formula & space group & case & method & remark & result & observed \\
\hline
Ga5AuTe8 & C2 & 197Au Mössbauer spectrum & r2SCAN+rVV10 & - & electric quadrupole splitting at the gold nucleus 0.24 mm/s; principal EFG component V_zz at the Au site 2.19 ×10²¹ V/m²; η_Q(Au) 0.40 & - \\
Mg3CaGeN4 & Cm & O_{N} center, Wyckoff position 2a at (0.73, 0, 0.33), chemical potentials set by the host's decomposition phases & r2SCAN with HSE06 band edges & further charges may be stable & formation energy for E_F in the middle of the band gap 0.90 eV & - \\
WIrCsO6 & Imma & - & DFT (r2SCAN) & - & absolute value of the nuclear quadrupole coupling constant of iridium 631 MHz; highest Ir NQR frequency 327 MHz & - \\
In2HgTl2Cl6 & P-1 & - & r2SCAN+rVV10 & - & η_Q(Tl) 0.54; principal EFG component V_zz at the Hg site -5.21 ×10²¹ V/m²; η_Q(Hg) 0.71; absolute value of the nuclear quadrupole coupling constant of mercury 48.7 MHz; highest Hg NQR frequency 26.3 MHz & - \\
TiFeSr2O6 & P4/mmm & - & r2SCAN+U & - & onset of opposite-spin states below the top of the valence band 0.21 eV; absolute difference between majority- and minority-spin CBM energies 0.75 eV & - \\
In2Sr2O5 & C2/m & Cl_{O} center, 2a (0, 0, 0), allowed μ_i giving the lowest defect ΔH_f & r2SCAN with HSE06 band edges & further charges may be stable & formation energy for E_F in the middle of the band gap 1.07 eV & - \\
MnZn2TeO6 & C2/c & - & r2SCAN + SOC & - & magnetocrystalline anisotropy K 0.0028 MJ/m³; magnetic anisotropy energy (MAE) 0.0021 meV per magnetic atom & - \\
Cu2MgSnSe4 (copper magnesium tin selenide) & P-42m & - & GW (G0W0 from HSE06) & - & calculated minimum vertical gap between the valence and conduction bands 0.94 eV & - \\
cubic diamond (carbon) & - & (P_{C}–P_{C}) defect complex & DFT (r2SCAN) & - & association energy for P_{C} (q = +1) + P_{C} (q = +1) → (P_{C}-P_{C}) (q = +2) (isolated defects minus complex) -2.69 eV & - \\
CuIrCo2Zr8 & C222 & 193Ir Mössbauer spectrum & DFT (r2SCAN) & - & electric quadrupole splitting at the iridium nucleus -3.70 mm/s; principal EFG component V_zz at the Ir site -23.1 ×10²¹ V/m²; η_Q(Ir) 0.50 & - \\
ordered Ba1.5Sr0.5Mg & P4/mmm & - & DFT (r2SCAN) & - & DOS at the Fermi level 0.85 per eV per atom & - \\
ordered Mg0.5Hg0.5Te & I-42d & Gd_{Hg} center, Δμ at the growth limit of lowest defect ΔH_f & r2SCAN+rVV10 with HSE06 band edges & further charges may be stable & formation energy for E_F in the middle of the band gap 1.12 eV & - \\
Fd-3m Si(111) on Pmc21 ScAlN2(010) [wurtzite (10-10)] & - & - & r2SCAN+rVV10 & - & work of separation W_sep 2.12 J/m²; interfacial dipole energy 2.85 eV & - \\
Ga2GeTe & I-42d & Ge_{Ga} center & hybrid DFT (HSE06) & - & ε(0/+) − E_v 1.00 eV; E_c − ε(0/+) 0.13 eV; ε(-/0) − E_v 1.08 eV; E_c − ε(-/0) 0.05 eV & - \\
MgCd3Te4 & Amm2 & interstitial Cd, in the growth that favours it most & r2SCAN+rVV10 with HSE06 band edges & further charges may be stable & formation energy for E_F in the middle of the band gap 0.94 eV & - \\
ThOTe (thorium oxide telluride) & P4/nmm & geometry: r2SCAN & G0W0 from r2SCAN & it relaxed far from the starting structure & calculated minimum vertical gap between the valence and conduction bands 1.80 eV & optical gap = 1.45 eV (at an unstated temperature, by optical absorption, on a single crystal) \\
HgSrRb2Cl6 & P2_1/c & - & r2SCAN+rVV10 & - & principal EFG component V_zz at the Hg site -3.35 ×10²¹ V/m²; η_Q(Hg) 0.96; absolute value of the nuclear quadrupole coupling constant of mercury 31.4 MHz; highest Hg NQR frequency 17.9 MHz & - \\
AuPt2CaO6 & Cmmm & - & DFT (r2SCAN) & - & absolute value of the nuclear quadrupole coupling constant of gold 411 MHz; highest Au NQR frequency 206 MHz & - \\
FeTa3Zr2 & P6_3/mmc & - & DFT (r2SCAN) & - & Curie transition temperature 198 K & - \\
NpSr2K3Se6 & C2/m & - & r2SCAN+rVV10 & - & K 3p PDOS per atom integrated over occupied states 6.0; potassium 3p band centre (filled states only, valence band top at zero) -13.03 eV; Np 6d PDOS per atom integrated over occupied states 2.5; Np 5f PDOS per atom integrated over occupied states 3.9; neptunium 5f band centre (filled states only, valence band top at zero) -0.85 eV; Se 4p PDOS per atom integrated over occupied states 5.0 & - \\
NpSc2K3Se6 & C2/m & - & r2SCAN+rVV10 & - & average atomic basin volume of potassium from Bader analysis 21.1 Å^3; average atomic basin volume of scandium from Bader analysis 11.1 Å^3; average atomic basin volume of neptunium from Bader analysis 21.8 Å^3; average atomic basin volume of selenium from Bader analysis 36.6 Å^3 & - \\
Ir2CoNb & Amm2 & - & r2SCAN + SOC & - & local orbital moment on Co with [0 −0.15 1] as the spin quantisation axis 0.055 μB & - \\
HfBa3F10 & Cmcm & Ba_{Hf} center, Δμ at the growth limit of lowest defect ΔH_f & r2SCAN with HSE06 band edges & - & formation energy for E_F in the middle of the band gap -1.14 eV & - \\
Sc2ZrNi2 & P4/mbm & - & DFT (r2SCAN) & - & lowest plasmon energy 6.87 eV & - \\